{"compound": "B2 CoAl", "space_group": "Pm-3m", "system": "Hf substituting for Al, 1/16 substitution", "method": "HSE", "density of states within about 0.4 eV of the Fermi level [states/eV per atom]": 0.342}
{"compound": "orthorhombic NbW3S2Se6", "space_group": "Imm2", "system": "Ga substituting for W (next to 6 Se), 1/6 substitution", "method": "r²SCAN", "density of states within about 0.4 eV of the Fermi level [states/eV per atom]": 0.459}
{"compound": "rhombohedral Zr8C5N3", "space_group": "R-3m", "system": "B substituting for N, 1/6 substitution", "method": "GGA-PBEsol", "density of states within about 0.4 eV of the Fermi level [states/eV per atom]": 0.212}
{"compound": "Y2Pd4InGe3", "space_group": "C222", "method": "r2SCAN+D3(BJ)-ATM", "density of states within about 0.4 eV of the Fermi level [states/eV per atom]": 0.519}
{"compound": "tetragonal TiPt2Al", "space_group": "P4/mmm", "system": "neutral Ti vacancy defect, supercell size: 32 atoms", "method": "r2SCAN+SOC", "density of states within about 0.4 eV of the Fermi level [states/eV per atom]": 0.662}
{"compound": "AlB2-type CrB2", "method": "DFT-LDA", "density of states within about 0.4 eV of the Fermi level [states/eV per atom]": 0.871, "largest spin moment on one atom [μB]": 0.000, "observed": "ordered moment 0.5 μB (for Cr, in a cycloidal order, by neutron scattering, on a very thin sample)"}
{"compound": "MnP-type ZrTe", "space_group": "Pnma", "method": "r²SCAN", "density of states within about 0.4 eV of the Fermi level [states/eV per atom]": 0.443, "shear modulus (Hill average) [GPa]": 49.02, "Young's modulus (Hill average) [GPa]": 124.7, "Poisson's ratio (Hill average)": 0.271, "longitudinal speed of sound in a polycrystal [km/s]": 4.617, "transverse speed of sound in a polycrystal [km/s]": 2.586}
{"compound": "tetragonal Mo3Pt2Cu3", "space_group": "P-4m2", "method": "r2SCAN-L", "density of states within about 0.4 eV of the Fermi level [states/eV per atom]": 0.644}
{"compound": "V2Al", "space_group": "I4/mmm", "system": "neutral B interstitial, 27-atom cell", "method": "rev-vdW-DF2", "density of states within about 0.4 eV of the Fermi level [states/eV per atom]": 0.908}
{"compound": "Ti2InN MAX phase", "system": "Rh substituting for In, 1/8 substitution", "method": "r²SCAN", "density of states within about 0.4 eV of the Fermi level [states/eV per atom]": 0.486}
{"compound": "hexagonal Zr4AsN2S", "space_group": "P-6m2", "method": "GGA-PBEsol", "density of states within about 0.4 eV of the Fermi level [states/eV per atom]": 0.348}
{"compound": "CuCr2O4", "space_group": "Fd-3m", "method": "TM", "density of states within about 0.4 eV of the Fermi level [states/eV per atom]": 0.508, "spin polarisation near the Fermi level [%]": 99.02, "largest spin moment on one atom [μB]": 2.637, "observed": "CuCr2O4 (Fddd): ordered moment 2.61 μB (for Cr, 2 K, neutron powder diffraction)"}
{"compound": "rhombohedral Pt3Sn4", "space_group": "R-3m", "system": "Pb substituting for Sn (7-fold site), 6.25% Pb doping", "method": "GGA-PBEsol", "density of states within about 0.4 eV of the Fermi level [states/eV per atom]": 0.335}
{"compound": "tetragonal Sc4AsSe3", "space_group": "I4/mmm", "system": "Sb substituting for As, 1/4 substitution", "method": "r²SCAN", "density of states within about 0.4 eV of the Fermi level [states/eV per atom]": 0.525}
{"compound": "Sc2TaRh9", "space_group": "P4/mmm", "system": "neutral Rh vacancy (site 4 of 4), 48-atom cell", "method": "GGA-PBEsol", "density of states within about 0.4 eV of the Fermi level [states/eV per atom]": 0.933}
{"compound": "monoclinic Rh6CuAl5", "space_group": "C2/m", "method": "r²SCAN", "density of states within about 0.4 eV of the Fermi level [states/eV per atom]": 0.268}
{"compound": "Ba9In4", "space_group": "P-1", "system": "neutral Ba vacancy (3-fold site), 26-atom cell", "method": "BEEF-vdW", "density of states within about 0.4 eV of the Fermi level [states/eV per atom]": 1.203}
{"compound": "cubic Pt7Cu", "space_group": "Fm-3m", "method": "mBEEF", "density of states within about 0.4 eV of the Fermi level [states/eV per atom]": 1.050}
{"compound": "Ru3Ir2", "space_group": "P-6m2", "system": "Au substituting for Ir (site 1 of 2), 25% Au", "method": "HSE", "density of states within about 0.4 eV of the Fermi level [states/eV per atom]": 0.700}
{"compound": "trigonal MoN", "space_group": "P3m1", "system": "La substituting for Mo, 1/18 substitution", "method": "GGA-PBEsol", "density of states within about 0.4 eV of the Fermi level [states/eV per atom]": 0.543}
{"compound": "SnGe", "space_group": "P-1", "system": "In substituting for Sn (site 2 of 3), 1 in 12", "method": "r2SCAN+SOC", "density of states within about 0.4 eV of the Fermi level [states/eV per atom]": 0.174}
{"compound": "monoclinic Fe2PdCo6", "space_group": "C2/m", "method": "GGA-PBEsol", "density of states within about 0.4 eV of the Fermi level [states/eV per atom]": 1.086, "spin polarisation near the Fermi level [%]": -52.01, "largest spin moment on one atom [μB]": 2.648}
{"compound": "orthorhombic Sr2AgGa3Ge4", "space_group": "C222", "system": "Zn substituting for Ge (site 1 of 3), 1/12 substitution", "method": "GGA-PBEsol", "density of states within about 0.4 eV of the Fermi level [states/eV per atom]": 0.300}
{"compound": "orthorhombic Ti2RuCoSi2", "space_group": "Pmn21", "method": "mTASK", "density of states within about 0.4 eV of the Fermi level [states/eV per atom]": 0.567}